compound & space group & system & functional & remark & result & experimental value \\
\hline
Y3NiAl3Ge2 & P-62m & - & r2SCAN-L & doubtful: it includes the strain energy of another functional's geometry & energy of formation -0.77 eV per atom & - \\
In5GaP4Sb2 & Pmm2 & - & r2SCAN+rVV10 & - & theoretical band gap 0.19 eV & - \\
Nb4Ru5Al & P4/mmm & - & DFT-PBEsol & - & volume 15.0 Å³ per atom & - \\
BaMn2Ge2 & I4/mmm & spins alternating (100) planes & DFT-PBEsol & - & density 6.344 g/cm³; mean distance to the nearest neighbour 2.636 Å & - \\
Sc5Co & C2/m & - & DFT-PBEsol & - & volume 20.6 Å³ per atom & - \\
MgH12TeO9 & R3 & - & G0W0+BSE & - & binding energy of the lowest direct exciton 1.790 eV; energy of the lowest bright exciton 5.580 eV; refractive index at 589 nm with excitons 1.659 & - \\
RuPN & Pmn21 & Pmn21 order & DFT-HSE06 & - & theoretical band gap 0.53 eV & - \\
Sr2SnI6 & R-3m & at 2 GPa & HSE06+D3 & - & change in volume -12.68 % & - \\
Pb3S2Se & C2/c & - & GAM & - & lowest optical phonon at the zone centre (negative if imaginary) -51.96 cm⁻¹ & - \\
iron disilicide & P6/mmm & - & TM & - & volume 12.6 Å³ per atom & FeSi2 (P4/mmm): volume = 12.47 Å³/atom (diffraction) \\
TiMo2S2Se4 & P3m1 & -2% uniaxial strain along [1-100] & HSE06+D3(BJ) & - & theoretical band gap 0.00 eV & - \\
SrMnF6 & P312 & - & MACE-MPA-0 (machine-learned potential) & - & volume 16.1 Å³ per atom & - \\
Hf2VWNi2Si6 & Cm & - & SevenNet-0 (machine-learned potential) & doubtful: it relaxed to a cell whose proportions differ from the given one's by over 8% & energy of formation -0.48 eV per atom & - \\
C6H2B2Cl2S4 & P-1 & at 2 GPa & HSE06+D3 & doubtful: two programs disagree under rVV10 & mean electron mass 1.30 electron masses & - \\
Sc2Sb2Se3Te3 & Imm2 & - & OFR2 & doubtful: it includes the strain energy of another functional's geometry & energy of formation -0.63 eV per atom & - \\
UFe4C4 & I4/m & - & SevenNet-0 (machine-learned potential) & - & volume 10.2 Å³ per atom & - \\